DFT results

## Sr2ZrPbO6 in #123, on the lattice of Ba2ZrPbO6
MACE-MPA-0+D3(BJ) (machine-learned potential) results
remark: without LO-TO splitting
top zone-centre optical mode: 697 1/cm

## WGeSi in Amm2
LAK results
remark: doubtful
mean density of states in a window of roughly ±0.4 eV centred on EF: 0.118 states/eV per atom

## Ba2CeMoO6 in #123
LAK results
magnetic moment: 0.20 μ_B/atom

## ZnSn3O4 in #99
MACE-MPA-0+D3(BJ) (machine-learned potential) results
remark: without LO-TO splitting
top zone-centre optical mode: 529 1/cm

## PtSeTe in #156
vdW-DF2 results
remark: doubtful: it relaxed to a cell whose proportions differ from the given one's by over 8%
mean atomic volume: 27.0 Å^3/atom

## ordered NbS1.5Se0.5 in #156
LDA (VWN) results
mean density of states in a window of roughly ±0.2 eV centred on EF: 0.886 states/eV per atom

## La2Fe4Si3Sb in P4mm
GGA-PBE results
magnetic moment: 0.00 μ_B/atom

## WTe2, ultrathin sheet, +3% biaxial strain in its plane
HSE06@PBE results
VBM depth below vacuum: 4.86 eV

## Ag in Fm-3m
GFN1-xTB (tight binding) results
Voigt–Reuss–Hill shear modulus: 23.56 GPa
Hill Young's modulus EH: 66.05 GPa
single-crystal elastic constant C11: 132.0 GPa
single-crystal elastic constant C12: 102.4 GPa
single-crystal elastic constant C44: 32.13 GPa
expt.: shear modulus 29 GPa (polycrystal, cast block, average over directions, torsion), Young's modulus 83 GPa (bulk reference value), C11 120 GPa (fcc, single crystal, 298 K), C12 93.7 GPa (single crystal, 298 K), C44 46.1 GPa

## elpasolite Cs2NaBiF6
PBEsol+D3(BJ) results
electron effective mass: 1.52 m₀

## TaNbN in #8, +4.5% biaxial strain in the (001) plane
GGA-PBEsol results
mean atomic volume: 13.8 Å^3/atom

## cubic LaAlO3 in #221
GW (G0W0 from PBE) results
computed VBM–CBM gap: 4.70 eV
expt.: LaAlO3 (amorphous): band gap 5.6 eV

## Zr2TiN3 in C2/m
GGA-PBE results
shortest center-to-vertex distance in the N coordination polyhedron: 2.161 Å
maximum first-shell N–neighbour separation r_max: 2.300 Å

## defect chalcopyrite CdGa2Te4 in #82
r2SCAN+rVV10 results
remark: doubtful: it includes the strain energy of another functional's geometry
heat of formation: -0.43 eV/atom

## Ba2TiSbS6 in P-3m1
PET-OMAD-S (machine-learned potential) results
single-crystal elastic constant C11: 82.67 GPa
single-crystal elastic constant C12: 26.90 GPa
single-crystal elastic constant C13: 14.60 GPa
single-crystal elastic constant C33: 71.07 GPa
single-crystal elastic constant C44: -13.41 GPa

## Ti2Pt2GeSi in #115
DFT-LDA results
remark: doubtful
electron effective mass: 0.52 m₀

## RuCoIrPtSi8 in #25
PET-OMat-S (machine-learned potential) results
mean atomic volume: 15.0 Å^3/atom

## MnCoGeSi in #4, +2% biaxial strain in the (001) plane
MACE-MPA-0 (machine-learned potential) results
E_strain: 8.232 meV atom⁻¹
avg. in-plane stress (+ = tension): 5.297 GPa

## ordered InP0.5As0.5 in #6
GFN1-xTB (tight binding) results
remark: without LO-TO splitting
top zone-centre optical mode: 335 1/cm

## fluorite-type CoSi2 in #225
r²SCAN results
mean atomic volume: 12.5 Å^3/atom
expt.: volume 12.87 Å³/atom (diffraction)

## ferroelectric LiNbO3 in R3c, -1.5% uniaxial strain along [11-20]
GGA-PBE results
frequency of the lowest Γ-point optical mode (negative values denote imaginary frequencies): 143.9 1/cm

## PtZrSe4 in #164
rev-vdW-DF2 results
calculated density: 7.265 g/cm³
mean nearest-neighbour distance: 2.614 Å
lattice parameter along the a axis: 3.762 Å
lattice parameter c: 22.46 Å
mean distance between the platinum site and the 6 closest atoms: 2.532 Å

## AgSbCl4 in C2/m, +3% biaxial strain in the (100) plane
rVV10 results
mean atomic volume: 27.7 Å^3/atom

## Bi2Sb2SeTe5 in #160
SevenNet-0+D3(BJ) (machine-learned potential) results
mean atomic volume: 31.5 Å^3/atom